| formula | symmetry | experiment | functional | remark | E_f [eV atom⁻¹] |
|---|---|---|---|---|---|
| monoclinic Ga4AlAsP3Sb | Cm, no. 8 | - | PBE+D3(BJ) | doubtful: it includes the strain energy of another functional's geometry | -0.34 |
| monoclinic CoNiCu2 | Cm, no. 8 | - | r2SCAN | doubtful: it includes the strain energy of another functional's geometry | 0.10 |
| cubic ordered Cs0.25K0.75Cl | Im-3m, no. 229 | - | PBE | - | -1.89 |
| monoclinic LuNbO4 | P2_1, no. 4 | - | MACE-MPA-0 (machine-learned potential) | - | -3.24 |
| rhombohedral Bi3Fe2NiS8 | R3m, no. 160 | - | PBE | doubtful | -0.20 |
| monoclinic SnPb2Si3Ge6 | Cm, no. 8 | - | PET-OMAD-S (machine-learned potential) | - | 0.16 |
| cubic La2Zr2O7 | Fd-3m, no. 227 | formation enthalpy = -4102 kJ/mol (powder, 298 K, high-temperature oxide melt drop solution calorimetry) | r²SCAN+rVV10 | - | -3.86 |
| monoclinic wolframite ScNbO4 | - | - | PBEsol | - | -3.17 |
| TaPbS2 | P63/mmc | - | PBE | doubtful: it includes the strain energy of another functional's geometry | -0.90 |
| HfZrO4 | P21/c | - | PBE | - | -3.41 |
| TiSnSSe3 | Pm | - | r²SCAN+SOC | doubtful: it includes the strain energy of another functional's geometry | -0.82 |
| orthorhombic ordered AlP0.2As0.8 | Imm2, no. 44 | - | PBEsol | - | -0.46 |
| Sn3Ge5S3Se5 | Pm | - | LDA | doubtful: it includes the strain energy of another functional's geometry | -0.32 |
| monoclinic Ca3Ag2AuPSb2 | Pm, no. 6 | - | r2SCAN | - | -0.84 |
| rhombohedral CoPd | R-3m, no. 166 | - | PBEsol | - | 0.11 |
| monoclinic ordered Sn0.2Si0.8 | C2/m, no. 12 | - | r2SCAN | - | 0.09 |